Compound  Space group  System  Method  Calculated band gap [eV]  observed
B3P2Sb  P3m1  +0.5% biaxial strain parallel to (0001)  PBE0  1.7  -
GaSeI  C2/m  -  GW (G0W0@r2SCAN)  2.7  -
Ag3BiSe4  C2/m  -  HSE06  0.0  -
HfPtNi2  P4/mmm  -  HSE06  0.0  -
HRhO2  Pmn21  -  r2SCAN  1.0  -
TiAuIn2  P4/mmm  -3.6% strain applied along the [001] axis  MS2  0.0  -
CoNi2Al  R-3m  -  HSE06  0.0  -
HgPAs  R3m  -  TASK  0.8  -
ordered In1.5Ga0.5NAs  Cm  -0.5% biaxial strain parallel to (010)  HSE06  0.0  -
K2SrTa2O7  I4/mmm  P = 12 GPa  LDA  2.0  K2SrTa2O7 (I4/mmm) at ambient pressure: band gap = 3.8 eV (powder, diffuse reflectance)
Ge7S5SeTe  R3m  -  PBEsol  0.2  -
Ba2InO3Br  P4/nmm  +2% biaxial strain parallel to (001)  PBEsol  2.0  -
TeSePtS6  Cm  -  HSE12s  0.8  -
Ca4NPTe  Cmcm  -  HISS  1.9  -
AlAsSiS  P3m1  -  TASK  1.9  -
orthorhombic tridymite (SiO2)  C2221  +1% biaxial strain in the (100) plane  HISS  8.3  unstrained SiO2 (amorphous): band gap = 9.3 eV (photoconductivity)
ZnAsS3  C2/m  +1% biaxial strain parallel to (001)  DD-r2SCANH  2.9  -
ordered Mg0.2Zn0.8Se  I-4m2  -3% biaxial strain parallel to (001)  LDA+U  1.6  -
Cu2CoCrO4  C2/m  -  HISS  3.3  -
zinc-blende InSb  F-43m  -  LAK  0.0  band gap = 0.17 eV (zinc blende, 300 K, FTIR transmittance)
ordered In0.75Al0.25Sb  R3m  -  HISS  1.1  -
ordered Cd0.75Zn0.25Se0.25Te0.75  Cm  -  HSEsol  1.3  -
LaRh2Zn4  I4/mmm  -  HSE06  0.0  -
HfSn4Se10  P-3m1  -  optB88-vdW  0.6  -